crystal & symmetry & method & volume [Å³ per atom] & observed \\
\hline
orthorhombic Ti2NbMo3 & Imma & r2SCAN meta-GGA & 16.0 & - \\
cubic Ho2Ru2O7 & Fd-3m & r2SCAN meta-GGA & 11.7 & volume 11.85 Å³/atom (diffraction) \\
monoclinic Ba6IrP2I3 & C2/m & r2SCAN+rVV10 & 38.6 & - \\
rhombohedral Ra2CdB6O12 & R-3 & r2SCAN meta-GGA & 12.6 & - \\
orthorhombic Rb2LiCdBr5 & Cmc21 & r2SCAN+rVV10 & 31.4 & - \\
tetragonal Sc3TiCu4 & P4/mmm & r2SCAN meta-GGA & 16.3 & - \\
monoclinic Y2Rh2Zn3 & C2/m & r2SCAN meta-GGA & 18.2 & - \\
monoclinic Ti8PdSn2 & C2/m & r2SCAN meta-GGA & 17.7 & - \\
LaAu2As2 & Cmcm & r2SCAN meta-GGA & 21.5 & - \\
triclinic CdPd2F6 & P-1 & r2SCAN meta-GGA & 15.6 & - \\
tetragonal NaH4F5 & I41/a & r2SCAN meta-GGA & 10.2 & - \\
tetragonal manganese tetrafluoride & I41md & r2SCAN+U & 11.4 & - \\
tetragonal Mg4RhPt3 & I4/mmm & r2SCAN meta-GGA & 15.2 & - \\
LaRhPtGa2 & P4/nmm & r2SCAN meta-GGA & 19.1 & - \\
trigonal Zr9C4O2 & P-3c1 & r2SCAN meta-GGA & 15.1 & - \\
Mn2Pu3N6 & I4/mmm & r2SCAN meta-GGA & 12.1 & - \\